Simulation summary

Hf$_{4}$GaN$_{2}$ (space group Cmcm, No. 63), gap: HSE06, wavelength: 365, period: 40, width: 12, height: 150 by r2SCAN, with independent particles => film's refractive index n at 365 nm 2.51, film's extinction coefficient k at 365 nm 2.39
mullite-type Bi$_{2}$Ga$_{4}$O$_{9}$ by DFT (r2SCAN) => volume 13 Å³ per atom [lab value: volume 12.27 Å³/atom (293 K, diffraction)]
SrHfN$_{2}$ (space group P4/nmm, No. 129) by PBEsol, with HSE06's band energies => acoustic phonons' share of the electrons' resistance, to the nearest 5% 5 %, momentum relaxation time of electrons 15 fs, electron mobility from full matrix elements, along the best axis 120 cm²/(V s), size of the Seebeck coefficient with 10¹⁸ electrons per cm³, by that model 420 μV/K, electrons' density-of-states mass on HSE06's bands 0.98 mₑ, electron mobility in the basal plane, where the crystal is tetragonal, trigonal or hexagonal 120 cm²/(V s)
stannite CuZn$_{2}$GaSe$_{4}$ by DFT (r2SCAN) => bulk modulus 67 GPa